PBEsol predicts that Mg2Ni3Si (R-3m) (remark: without LO-TO splitting) has a highest zone-center phonon of 436 cm-1.

PBEsol gives Au2AgZn (P4/mmm) (remark: without LO-TO splitting) a highest zone-center phonon of 177 cm-1.

PBEsol predicts that MgCu2SiS4 (I-42m) (+0.75% biaxial strain in the (001) plane) (remark: without LO-TO splitting) has a highest zone-center phonon of 494 cm-1.

r2SCAN predicts that In4GaAs4Sb (I-4m2) (+1.5% biaxial strain in the (001) plane, other dimensions held) (remark: without LO-TO splitting) has a highest zone-center phonon of 230 cm-1.

Experimentally, Li2O (Fm-3m) has a highest zone-centre phonon of 520 cm⁻¹ (antifluorite, powder, Raman spectroscopy). LDA predicts that Li2O (Fm-3m) (remark: without LO-TO splitting) has a highest zone-center phonon of 567 cm-1.

HSE06 gives CsKNaSb (P-3m1) (remark: without LO-TO splitting) a highest zone-center phonon of 143 cm-1.

PET-OMat-S (machine-learned potential) predicts that LaSc2S3 (P-3m1) (remark: without LO-TO splitting) has a highest zone-center phonon of 299 cm-1.

PBEsol gives CuGeNS (P63mc) (remark: without LO-TO splitting) a highest zone-center phonon of 1050 cm-1.

MACE-MPA-0 (machine-learned potential) predicts that InGa2BSb4 (Pm) (+2% biaxial strain in the (001) plane) (remark: without LO-TO splitting) has a highest zone-center phonon of 411 cm-1.

PET-MAD-S 1.6 (machine-learned potential) predicts that Ti3VAl2N2 (P3m1) (remark: without LO-TO splitting) has a highest zone-center phonon of 594 cm-1.

r2SCAN predicts that HfRh3B (Pm-3m) (remark: without LO-TO splitting) has a highest zone-center phonon of 564 cm-1.

r2SCAN predicts that Mg2Hg2S3Se (R3m) (-1% biaxial strain in the (11-20) plane) (remark: without LO-TO splitting) has a highest zone-center phonon of 366 cm-1.

PBEsol gives PbS2 (I4/mcm) (remark: without LO-TO splitting) a highest zone-center phonon of 485 cm-1.

HSE06 predicts that SrMg2Bi2 (I4/mmm) (+1% biaxial strain in the (001) plane) (remark: without LO-TO splitting) has a highest zone-center phonon of 246 cm-1.

r2SCAN gives Na2CaSnSTe3 (Cm) (+2% biaxial strain in the (100) plane) (remark: without LO-TO splitting) a highest zone-center phonon of 309 cm-1.

HSE06 predicts that ScInW2N6 (Pm) (-2% biaxial strain in the (100) plane) (remark: without LO-TO splitting) has a highest zone-center phonon of 1015 cm-1.

GFN1-xTB (tight binding) gives CV2 (P-3m1) (remark: without LO-TO splitting) a highest zone-center phonon of 424 cm-1.

r2SCAN predicts that Sc3Zr2TiCo6 (Cmmm) (remark: doubtful; without LO-TO splitting) has a highest zone-center phonon of 289 cm-1.

PBEsol gives Ga2TeSe (P4mm) (remark: without LO-TO splitting) a highest zone-center phonon of 170 cm-1.

PBEsol gives Mg2Cd5STe6 (R3m) (remark: without LO-TO splitting) a highest zone-center phonon of 355 cm-1.

rVV10 gives C6H4ClNO2 (P1) (at 4 GPa) (remark: without LO-TO splitting) a highest zone-center phonon of 3164 cm-1.

MACE-MPA-0 (machine-learned potential) gives hexagonal InFeO3 (remark: not the ground state; without LO-TO splitting) a highest zone-center phonon of 521 cm-1.

r2SCAN predicts that Rb2SO2F4 (I4/mmm) (remark: without LO-TO splitting) has a highest zone-center phonon of 1165 cm-1.

N12 gives TaNbBi2 (Pmm2) (+2% biaxial strain in the (010) plane) (remark: without LO-TO splitting) a highest zone-center phonon of 215 cm-1.

MACE-MPA-0 (machine-learned potential) predicts that Sc4P3S (Cmmm) (remark: without LO-TO splitting) has a highest zone-center phonon of 331 cm-1.

PET-OMAD-S (machine-learned potential) gives Ti2S (P63/mmc) (on the lattice of Ti2Se) (remark: without LO-TO splitting) a highest zone-center phonon of 311 cm-1.

PBEsol gives Mg2LaCu (F-43m) (remark: without LO-TO splitting) a highest zone-center phonon of 239 cm-1.

PET-MAD-S 1.6 (machine-learned potential) predicts that Ge3C (P3m1) (remark: without LO-TO splitting) has a highest zone-center phonon of 619 cm-1.

LDA predicts that Hg3SSe2 (I-4m2) (on the lattice of Cd3SSe2) (remark: without LO-TO splitting) has a highest zone-center phonon of 248 cm-1.

r2SCAN+D3(BJ) gives LiHgBr3 (C2/m) (remark: without LO-TO splitting) a highest zone-center phonon of 281 cm-1.

AM05 predicts that Mg2AgGaTe4 (I-42m) (+1.5% uniaxial strain along [001]) (remark: without LO-TO splitting) has a highest zone-center phonon of 271 cm-1.

PBEsol gives MoGe (P213) (remark: without LO-TO splitting) a highest zone-center phonon of 307 cm-1.